{"compound": "GePb2C2", "space_group": "R3m, No. 160", "method": "r2SCAN+SOC", "average DOS within approximately ±0.2 eV of the Fermi level [states/eV per atom]": 0.323}
{"compound": "HfTiNbN3", "space_group": "P3m1", "method": "optB88-vdW", "ΔEf [eV per atom]": -1.80}
{"compound": "Cd4SSe2Te", "space_group": "Pm, No. 6", "system": "+2.25% biaxial strain in the (010) plane", "method": "PBE+D4", "computed band gap [eV]": 0.23}
{"compound": "HgSO4", "space_group": "F-43m", "method": "PBE", "effective mass of electrons [mₑ]": 0.44}
{"compound": "RbZn2AsS", "space_group": "I-4m2, No. 119", "method": "PET-MAD-S 1.6 (machine-learned potential)", "ΔEf [eV per atom]": -0.66}
{"compound": "2H-Si0.5Ge0.5", "system": "+3% biaxial strain in the (0001) plane", "method": "r2SCAN", "cell length a [Å]": 4.031, "length of lattice vector c [Å]": 6.422, "crystallographic density Dx [g/cm3]": 3.701, "mean nearest-neighbor separation [Å]": 2.429, "minimum first-shell coordination distance d_min of Ge [Å]": 2.429, "longest Ge bond length in the first coordination shell [Å]": 2.455}
{"compound": "TiBi2AlO6", "space_group": "R3, No. 146", "system": "+1.5% shear strain between [11-20] and [0001]", "method": "PBEsol", "mean nearest-neighbor separation [Å]": 2.004, "minimum first-shell coordination distance d_min of Bi [Å]": 2.348, "longest Bi bond length in the first coordination shell [Å]": 2.506}
{"compound": "V5Bi4Sb5", "space_group": "P4/n, No. 85", "method": "PBE", "magnetic moment [μB/atom]": 0.00}
{"compound": "HfZrCN", "space_group": "P4/mmm, No. 123", "system": "at 1.5 GPa", "method": "PBEsol", "cell length a [Å]": 3.238, "length of lattice vector c [Å]": 4.569, "crystallographic density Dx [g/cm3]": 10.25, "mean nearest-neighbor separation [Å]": 2.285, "minimum first-shell coordination distance d_min of Hf [Å]": 2.285, "longest Hf bond length in the first coordination shell [Å]": 2.290}
{"compound": "CsCl-type IrGa", "space_group": "Pm-3m", "method": "PBE", "remark": "doubtful: differences from other cells or methods may come from unequal k-meshes, smearings or other settings", "VRH shear modulus G [GPa]": 52.20, "VRH-averaged elastic modulus E [GPa]": 145.0, "c11 [GPa]": 277.5, "c12 [GPa]": 188.0, "c44 [GPa]": 57.88, "VRH Poisson's ratio": 0.389}
{"compound": "CsCl-type GdCd", "space_group": "Pm-3m, No. 221", "system": "on the lattice of CaCd", "method": "PET-OMat-S (machine-learned potential)", "remark": "without LO-TO splitting", "maximum zone-center phonon frequency (no LO-TO splitting) [cm^-1]": 94}
{"compound": "MgZnO2", "space_group": "P3m1", "system": "+3% uniaxial strain along [11-20]", "method": "MACE-MPA-0 (machine-learned potential)", "atomic volume [Å³/atom]": 12.4}
{"compound": "TiAl3N4", "space_group": "P-43m, No. 215", "method": "SevenNet-l3i5 (machine-learned potential)", "lowest ω_opt(Γ) (< 0 if imaginary) [cm^-1]": 214.2}
{"compound": "NbMoSe2Te2", "space_group": "P3m1", "method": "r2SCAN+rVV10", "average DOS within approximately ±0.2 eV of the Fermi level [states/eV per atom]": 0.511}
{"compound": "CuPdSn", "space_group": "I4/mmm", "method": "PET-OMat-S (machine-learned potential)", "lowest ω_opt(Γ) (< 0 if imaginary) [cm^-1]": 77.14}
{"compound": "SnSe2 (stannic selenide)", "system": "freestanding sheet", "method": "HSE06", "computed band gap [eV]": 1.42}
{"compound": "MgLiBi", "space_group": "F-43m, No. 216", "method": "PBEsol+SOC", "lowest ω_opt(Γ) (< 0 if imaginary) [cm^-1]": 124.3}
{"compound": "In2GaAl3P6", "space_group": "Cm, No. 8", "system": "+2% uniaxial strain along [010], other dimensions held", "method": "HSE06@PBE", "computed band gap [eV]": 2.17}
{"compound": "PtPdGeSi", "space_group": "Pm, No. 6", "method": "SevenNet-l3i5 (machine-learned potential)", "ΔEf [eV per atom]": -0.56}
{"compound": "NaLaCu10", "space_group": "P6/mmm", "method": "PBEsol", "average DOS within approximately ±0.4 eV of the Fermi level [states/eV per atom]": 0.416}
{"compound": "ScTaCO", "space_group": "P-6m2", "method": "PBE", "average DOS within approximately ±0.2 eV of the Fermi level [states/eV per atom]": 0.143}
{"compound": "β-gallium monosulfide", "space_group": "P6_3/mmc, No. 194", "system": "-1% biaxial strain in the (0001) plane", "method": "PBE+D3(BJ)", "atomic volume [Å³/atom]": 21.4, "experiment": "unstrained GaS (P63/mmc): volume = 21.57 Å³/atom (diffraction)"}
{"compound": "SnO (tin(II) oxide)", "system": "freestanding sheet", "method": "PBE", "VBM depth below vacuum [eV]": 5.39}
{"compound": "B2 YRh", "space_group": "Pm-3m, No. 221", "method": "PBEsol", "atomic volume [Å³/atom]": 19.4, "experiment": "volume = 19.77 Å³/atom (diffraction)"}